Benchmark for CuC32N8F16 (P-1)

Volume: calculated: r2SCAN meta-GGA 12.55 Å³/atom | lab: 12.24 Å³/atom (120 K, diffraction); 11.89 Å³/atom (173 K, diffraction)